First-principles data

* tetragonal PrMo$_2$Si$_2$C (P4/mmm), -2.25% biaxial strain in the (001) plane: r2SCAN unit-cell parameter a 4.129 Å, unit-cell parameter c 5.522 Å, ρ 7.073 g/cm^3, mean nearest-neighbour (NN) spacing 2.297 Å, minimum distance from Mo to its nearest neighbors 2.065 Å, longest Mo bond length in the first coordination shell 2.065 Å [observed: unstrained PrMo2Si2C (P4/mmm): a = 4.214, c = 5.409 Å (295 K, diffraction)]